{"formula": "Sn₂Na₃ClF₆", "sg": "R3̄c", "xc": "vdW-DF-cx", "mean atomic volume [Å3/atom]": 17.3}
{"formula": "half-Heusler BiPdLa", "xc": "BLYP", "mean atomic volume [Å3/atom]": 29.9}
{"formula": "MgB₄", "sg": "Pnma", "xc": "B3LYP", "mean atomic volume [Å3/atom]": 8.9, "expt.": "volume = 9.04 Å³/atom (diffraction)"}
{"formula": "skutterudite CoSb₃", "xc": "r²SCAN0", "mean atomic volume [Å3/atom]": 22.7, "expt.": "volume = 23.05 Å³/atom (diffraction)"}